Computed values

compound  symmetry  case  functional  remark  volume [Å³/atom]  measured
Ni3Si  Fm-3m  -  PET-OMat-S (machine-learned potential)  -  11  -
rock salt magnesium monosulfide  Fm-3m  -  r²SCAN  -  18  volume = 17.61 Å³/atom (diffraction)
Ge2Si4C  Cm  under biaxial strain of -3% in the (010) plane  PET-OMAD-S (machine-learned potential)  -  17  -
ordered Mg0.5Cd0.5F2  Cmmm  -  PET-MAD-S 1.6 (machine-learned potential)  -  13  -
HfNb2N3  P2/m  at 5 GPa  WC  -  11  -
NiRhCl6  C2  -  LDA  -  20  -
Fe2Si5  P4/mmm  -  MACE-MPA-0 (machine-learned potential)  -  13  -
MnFe2Ni9  Cmmm  at 6 GPa  MACE-MPA-0 (machine-learned potential)  -  11  -
Cd2Bi2Se5  P-3m1  -  LDA  -  25  -
SnSi5Ge6  P3m1  under biaxial strain of +1.5% in the (0001) plane  GFN1-xTB (tight binding)  -  24  -
SnSi3O8  C2/m  -  PBE  -  9  -
HfSnSe4  P-3m1  -  optB88-vdW  -  26  -
InBN2  Pmmn  -  MACE-MPA-0 (machine-learned potential)  -  13  -
wurtzite copper monobromide  -  -  LDA  -  21  volume = 23.77 Å³/atom (diffraction)
ordered Sn0.5Ge0.5Te  Cm  -  PBE  -  31  -
Ge3As4  P63/m  -  PBE  -  28  -
Hf2Si6C5Ge3  P3m1  -  PET-MAD-S 1.6 (machine-learned potential)  -  14  -
ZrNiSi2  Pmn21  +1.5% biaxial strain in the (100) plane  PBE  -  15  -
TiTaWVC2  Pm  -  MACE-MPA-0 (machine-learned potential)  -  13  -
wurtzite BAs  P63mc  -  PW91  -  14  BAs (F-43m): volume = 13.63 Å³/atom (diffraction)
MnZn5O6  Cm  -  PBE  not the ground state  13  -
Ba2ZrTiO6  P4/mmm  +1.2% uniaxial strain along [100]  LDA  -  13  -
SrAs2O6  P-31m  at 2 GPa  LDA  -  12  -
MgTe2  R-3m  -  revPBE+D3(BJ)  -  32  MgTe2 (Pa-3): volume = 28.89 Å³/atom (diffraction)
thortveitite-type lutetium disilicate  -  -  PET-OMAD-S (machine-learned potential)  -  13  volume = 12.51 Å³/atom (293 K, diffraction)
ordered MnSe0.25Te0.75  P4mm  -  PBE+D3(BJ)  not the ground state  20  -
MnAs  P63/mmc  started as P63/mmc  PBEsol  -  15  MnAs (Pnma): volume = 16.73 Å³/atom (diffraction)
lithium aluminium oxide  P63/mmc  -  PBEsol+D3(BJ)  -  10  LiAlO2 (P41212): volume = 10.43 Å³/atom (345 K, diffraction)
CeCuZn  Imm2  -  PBE  -  20  -
ordered Ge1.5Si1.5N4  R3  -  PBEsol  -  11  -
ordered Si0.125Ge0.875  Cm  at 1 GPa  PBE  -  23  -
hexagonal diamond elemental silicon  P63/mmc  under uniaxial strain of +0.8% in the [0001] direction  r²SCAN  -  20  unstrained Si (Fd-3m): volume = 20.02 Å³/atom (diffraction)